DFT results

According to WC, tetragonal ordered Sr1.5Ca0.5Li in P4/mmm has a volume per atom of 38.7 Å^3/atom.
At the r²SCAN level, tetragonal ScPt2Ag in P4/mmm shows a volume per atom of 16.3 Å^3/atom.
According to WC, rhombohedral cadmium metastannate (CdSnO3) in R3c has a volume per atom of 12.7 Å^3/atom.
According to MACE-MPA-0 (machine-learned potential), Al4Si in I4/m has a volume per atom of 15.8 Å^3/atom.
At the GGA-PBEsol level, orthorhombic AgInSb in Fmmm shows a volume per atom of 22.9 Å^3/atom.
At the GGA-PBEsol level, Cu2InAlS4 in I-42m (-1.5% uniaxial strain along [001]) shows a volume per atom of 19.2 Å^3/atom.
According to PET-OMat-S (machine-learned potential), monoclinic Cu2CrGaO4 in C2/m has a volume per atom of 11.4 Å^3/atom.
At the MACE-MPA-0 (machine-learned potential) level, monoclinic NaLiCdO2 in C2/m (under biaxial strain of +1.5% in the (001) plane) shows a volume per atom of 14.1 Å^3/atom.
At the MS-B86bl level, trigonal HgCd2SSe2 in P3m1 shows a volume per atom of 28.5 Å^3/atom.
Experiment gives unstrained MoNi4 (I4/m) a volume of 11.66 Å³/atom (diffraction). According to HSE, β-MoNi4 (under biaxial strain of +1.5% in the (001) plane) has a volume per atom of 11.4 Å^3/atom.
At the DFT-LDA level, Cu2SnTe3 in Imm2 (+1.6% biaxial strain in the (001) plane) shows a volume per atom of 27.9 Å^3/atom.
At the SevenNet-0 (machine-learned potential) level, hexagonal Ni5In in P-62m shows a volume per atom of 12.2 Å^3/atom.
At the GGA-PBEsol level, monoclinic Ba2Cu2HfS5 in C2/m shows a volume per atom of 21.2 Å^3/atom.
At the sX-LDA level, 2H-SnS2 in P-3m1 shows a volume per atom of 22.4 Å^3/atom.
At the MACE-MPA-0 (machine-learned potential) level, tetragonal Ge2HfO4 in P42/mbc shows a volume per atom of 16.5 Å^3/atom.
According to GGA-PBEsol, ScGa4AlP6 in P3m1 has a volume per atom of 21.0 Å^3/atom.